When Mg3Bi2 (P-3m1) is measured, the bulk modulus is 37 GPa (trigonal CaAl2Si2-type, 300 K, equation of state fit to powder XRD). According to SevenNet-l3i5+D3(BJ) (machine-learned potential), α-magnesium bismuthide (space group P$\bar{3}$m1, trigonal) has a B$_{0}$ of 46 GPa.